Benchmark for Pr5C2Br9 (P21/c)

Volume. Calculations give 29.94 Å³/atom with r²SCAN+rVV10. Measurements give 29.50 Å³/atom (diffraction).